Computed values

We ran DFT-r2SCAN on Rb2LiZrOF5 (space group No. 107) and found that its atomic volume is 15.3 Å3/atom.
When vanadium(IV) telluride (VTe2) (space group No. 164) is calculated with DFT (LDA) (remark: doubtful), the formation energy is -0.33 eV atom⁻¹.
We ran PBE0 on SrNiF6 (space group No. 166) (under biaxial strain of -1.5% in the (11-20) plane) and found that its calculated bandgap is 4.51 eV.
When Cs2SrCaCl6 (space group No. 225) is calculated with PET-MAD-S 1.6+D3(BJ) (machine-learned potential), the polycrystalline longitudinal elastic wave velocity vl is 3.782 km/s, the speed of sound (shear waves, polycrystal) is 2.084 km/s and the θD^el is 215.0 K.
When orthorhombic ruthenium diboride (under biaxial strain of +1% in the (010) plane, other dimensions fixed) is calculated with optB86b-vdW, the density of states within about 0.2 eV of the Fermi energy is 0.227 states/eV per atom, the energy relative to the unstrained structure is 3.770 meV/atom and the avg. in-plane stress (+ = tension) is 6.800 GPa.
We ran DFT (LDA) on zinc-blende CdS (space group F-43m) and found that its atomic volume is 24.4 Å3/atom. When CdS (F-43m) is measured, the volume is 24.81 Å³/atom (diffraction).
When η-AuSn4 (space group No. 68) (under biaxial strain of +0.8% in the (010) plane) is calculated with HISS+SOC, the calculated bandgap is 0.00 eV.
When PdPtNi2 (space group No. 123) is calculated with DFT-PBEsol, the incompressibility is 230 GPa.
When Ru8Ga (space group No. 139) is calculated with SevenNet-l3i5 (machine-learned potential), the min. optical phonon freq. at Γ (imag. as negative) is 89.75 cm-1.
We ran DFT-r2SCAN on Sc2S2Se (space group Immm) (-1% uniaxial strain along [001]) and found that its longest Sc bond length in the first coordination shell is 2.695 angstrom and its strain averaged over the two transverse directions is 0.169 %.
When TaNiSi (space group No. 216) is calculated with HISS, the elastic tensor component C44 is 96.08 GPa, the Poisson's ratio (Voigt–Reuss–Hill average) is 0.317, the polycrystalline longitudinal elastic wave velocity vl is 5.773 km/s, the speed of sound (shear waves, polycrystal) is 2.992 km/s and the θD^el is 407.6 K.
When SnPbGe2Te6 (space group P312) is calculated with HSE12s+SOC, the density of states within about 0.2 eV of the Fermi energy is 0.237 states/eV per atom.
When NbTa2Mo3 (space group No. 38) is calculated with DFT (LDA), the density of states within about 0.2 eV of the Fermi energy is 0.609 states/eV per atom.
We ran HISS on Ru2Ga3 (space group No. 139) and found that its density of states within about 0.2 eV of the Fermi energy is 0.229 states/eV per atom.
When strontium hafnium oxide (SrHfO3) (space group No. 63) (under biaxial strain of -1.5% in the (010) plane) is calculated with r2SCAN+D3(BJ), the calculated minimum direct band gap is 4.680 eV. When SrHfO3 (Pnma) is measured, the band gap is 6.1 eV (film, spectroscopic ellipsometry).
We ran optPBE-vdW on HfVBr6 (space group No. 162) and found that its formation energy is -1.52 eV atom⁻¹.